{"formula": "InGa3PSb3", "sg": "P3m1, No. 156", "case": "+2% uniaxial strain along [0001]", "xc": "r2SCAN+rVV10", "mean atomic volume [Å3/atom]": 28}
{"formula": "MnCo5Pt2", "sg": "I4/mmm, No. 139", "xc": "r²SCAN", "mean atomic volume [Å3/atom]": 13}
{"formula": "TiSHBr", "sg": "R3m, No. 160", "xc": "LDA", "mean atomic volume [Å3/atom]": 15}
{"formula": "AuCu3Zn4", "sg": "P4/mmm, No. 123", "xc": "r²SCAN", "mean atomic volume [Å3/atom]": 13}
{"formula": "ScGe (scandium monogermanide)", "sg": "Cmcm, No. 63", "case": "+0.8% biaxial strain in the (001) plane", "xc": "PBEsol", "mean atomic volume [Å3/atom]": 19}
{"formula": "Bi2Sb2S3Te3", "sg": "R-3m, No. 166", "xc": "r2SCAN+D3(BJ)", "mean atomic volume [Å3/atom]": 29}
{"formula": "Cd5ZnS3Se3", "sg": "R3, No. 146", "xc": "PBEsol", "mean atomic volume [Å3/atom]": 25}
{"formula": "SnGeSTe", "sg": "Pm, No. 6", "case": "-0.5% biaxial strain in the (100) plane", "xc": "PBEsol", "mean atomic volume [Å3/atom]": 27}
{"formula": "HfNbAs", "sg": "P4/nmm, No. 129", "xc": "PET-OMAD-S (machine-learned potential)", "mean atomic volume [Å3/atom]": 18}
{"formula": "Zr2TiTe6", "sg": "P-3m1, No. 164", "xc": "BEEF-vdW", "mean atomic volume [Å3/atom]": 31}
{"formula": "CaPdNiP2", "sg": "F222, No. 22", "xc": "r²SCAN", "mean atomic volume [Å3/atom]": 15}
{"formula": "YScO3 (yttrium scandate)", "sg": "Imma, No. 74", "case": "at 15 GPa", "xc": "r²SCAN", "mean atomic volume [Å3/atom]": 12}
{"formula": "MgRuGa", "sg": "I4mm, No. 107", "xc": "SevenNet-0 (machine-learned potential)", "mean atomic volume [Å3/atom]": 16}
{"formula": "ZnSc2Au", "sg": "Fm-3m", "xc": "r²SCAN", "mean atomic volume [Å3/atom]": 19}
{"formula": "Zr3Sc3Ru2Pd4", "sg": "I4/mmm, No. 139", "case": "-0.8% biaxial strain in the (110) plane", "xc": "SevenNet-l3i5 (machine-learned potential)", "mean atomic volume [Å3/atom]": 18}
{"formula": "PbTe", "sg": "P63/mmc", "case": "-1.2% biaxial strain in the (11-20) plane", "xc": "MACE-MPA-0 (machine-learned potential)", "mean atomic volume [Å3/atom]": 35, "experiment": "unstrained PbTe (Fm-3m): volume 29.18 Å³/atom (diffraction)"}